Simulation summary

Formula  Space group  System  Method  Remark  Result  experiment
HfNbCN  P4/mmm, tetragonal  P on the C site (P_C), doped with 25% phosphorus  DFT (PBE)  -  DOS within ~0.4 eV of EF 0.287 states/eV per atom  -
ScAlO3  R3c, rhombohedral  -  DFT (PBE)  -  bulk modulus B0 180 GPa  ScAlO3 (GdFeO3-type perovskite, Pnma): bulk modulus 218 GPa (isothermal, from high-pressure compression)
CsCl-type SiCo  Pm-3m, cubic  -  DFT (r2SCAN)  -  total magnetic moment per atom 0.47 μB/atom  -
Nb3CN2  Amm2, orthorhombic  -  DFT-LDA  doubtful: the average over energy may be far from the value at the Fermi level itself, and can even change the other way  DOS within ~0.4 eV of EF 0.416 states/eV per atom  -
wurtzite GaP  P63mc  (11-20) surface, 3.9 Å film  DFT (PBE)  -  surface energy per unit area 0.53 J m⁻²  GaP (F-43m): surface energy 0.94 J/m² ((110) face, fracture energy, fracture experiments)
Bi2O2S(101) surface  I4/mmm, tetragonal  3.6 Å thick  DFT (PBEsol)  -  electron affinity 3.39 eV  -
Na2SrV4O12  P4/nbm, tetragonal  -  PET-OMAD-S+D3(BJ) (machine-learned potential)  -  average volume per atom 14.0 A^3/atom  volume 14.77 Å³/atom (diffraction)
FeOCl  P2/c  Se substituting for Cl, 1 in 12  rVV10  -  unit-cell edge length a 3.403 Å; b 7.808 Å; c-axis length 4.957 Å; average of the 2 shortest interatomic distances from the doping site 2.337 Å; relative change in volume per atom -0.082 %  -
ThAu2Al2  Cmme, orthorhombic  Cd on the Au site (Cd_Au) (5-fold site), 1 in every 12 substituted  DFT (r2SCAN)  -  DOS within ~0.4 eV of EF 0.360 states/eV per atom  -
WMoSe4  Pmmn, orthorhombic  atomically thin sheet, 2 monolayers  rev-vdW-DF2  -  computed band gap 1.13 eV  Mo0.5W0.5Se2 (monolayer, P63/mmc): optical gap 1.57 eV (monolayer, 300 K, photoluminescence)
PbSbO2Br  I4mm, tetragonal  neutral missing Br atom (v_Br), 25 atoms per supercell  DFT (PBE)  doubtful  M_tot per cell 0.101 μB; maximum site-projected spin moment 0.004 μB  -
AlGaTe2  -  Pb on the Ga site (Pb_Ga) in a sheet, doped with 12.5% lead  DFT (r2SCAN)  -  thickness t measured between outermost atomic centres 3.929 Å; average of the 4 shortest interatomic distances from the doping site 3.002 Å; per-atom area change ΔA/A0 1.830 %  -
PtSe2  -  Sb on the Se site (Sb_Se) in a sheet, doped with 12.5% antimony  DFT (PBEsol)  -  thickness t measured between outermost atomic centres 3.076 Å; average of the 3 shortest interatomic distances from the doping site 2.656 Å; per-atom area change ΔA/A0 -0.624 %  -
BAlPSb  Pmm2, orthorhombic  neutral B-on-P antisite defect (B_P), 32 atoms per supercell  DFT (r2SCAN)  -  DOS within ~0.4 eV of EF 0.134 states/eV per atom  -
AlAs(110) surface  -  22.3 Å thick  LAK  -  E_vac − E_VBM 5.67 eV  AlAs (F-43m): ionisation energy 6 eV
Li4Mg4AsP3  P-43m, cubic  -  rev-vdW-DF2  -  average volume per atom 18.4 A^3/atom  -
tetragonal LaC2(110) surface  -  16.5 Å thick  DFT (PBEsol)  -  surface energy per unit area 0.64 J m⁻²  -
YScTa2O8  P2  W substituting for Ta (site 1 of 2), 1 in 4  DFT-LDA  -  M_tot per cell 1 μB; maximum site-projected spin moment 0.587 μB  -
rock-salt LiCl(110) surface  -  19.7 Å thick  DFT (PBEsol)  -  surface energy per unit area 0.37 J m⁻²  -
BaLaAuSi3  Amm2, orthorhombic  -  DFT-LDA  -  DOS within ~0.4 eV of EF 0.522 states/eV per atom  -
Ge  -  substitutional P atom (P_Ge), 1 in every 54 substituted  DFT-LDA  -  computed highest occupied to lowest unoccupied eigenvalue gap 0.000 eV  -
Zr2Ir(101) surface  I4/mcm, tetragonal  4.3 Å thick  DFT (r2SCAN)  doubtful: it includes the strain energy of another functional's geometry  surface energy per unit area 1.77 J m⁻²  -
tetragonal SrWO4(001) surface  -  8.9 Å thick  DFT (PBEsol)  -  surface energy per unit area 0.47 J m⁻²  -
Ta5NbC3  Cm, monoclinic  -  DFT (r2SCAN)  -  average volume per atom 13.8 A^3/atom  -
Ga4Sb3As  P-43m, cubic  -  DFT (PBE)  -  DOS within ~0.4 eV of EF 0.045 states/eV per atom; E_mix (ref. GaAs and GaSb, both F-43m) 21.41 meV atom⁻¹  -
Mo2SSe3  P3m1, trigonal  neutral missing Mo atom (v_Mo) (next to 3 S and 3 Se), 24 atoms per supercell  DFT (PBEsol)  -  M_tot per cell 0.000 μB; maximum site-projected spin moment 0.000 μB  -
CsAgF3(100) surface  I4/mcm, tetragonal  6.3 Å thick  DFT (PBEsol)  -  DOS within ~0.2 eV of EF 0.186 states/eV per atom  -
ZrSnS2Se2  P2/m  sheet, 3 layers  DFT-LDA  -  work function Φ 6.23 eV  -
CdZnSe2  R3m, rhombohedral  Hg on the Zn site (Hg_Zn), 1 in every 7 substituted  DFT-LDA  -  unit-cell edge length a 4.116 Å; c-axis length 20.32 Å; average of the 4 shortest interatomic distances from the doping site 2.644 Å; relative change in volume per atom 1.770 %  -
GaAlPSb(11-20) surface  P3m1, trigonal  4.1 Å thick  revPBE  -  E_vac − E_VBM 5.36 eV  -
Zr2PtNi  Amm2  -  DFT (PBEsol)  -  DOS within ~0.2 eV of EF 0.614 states/eV per atom; average Fermi velocity 3.452 10⁵ m/s; Hill-averaged shear modulus GH 47.74 GPa; aggregate Young's modulus Y (VRH) 130.8 GPa; Poisson's ratio νH in the Hill approximation 0.369; aggregate compressional wave velocity VP 4.728 km s⁻¹  -
MnFe2Co  Cmmm, orthorhombic  -  PET-OMat-S (machine-learned potential)  -  bulk modulus B0 162 GPa  -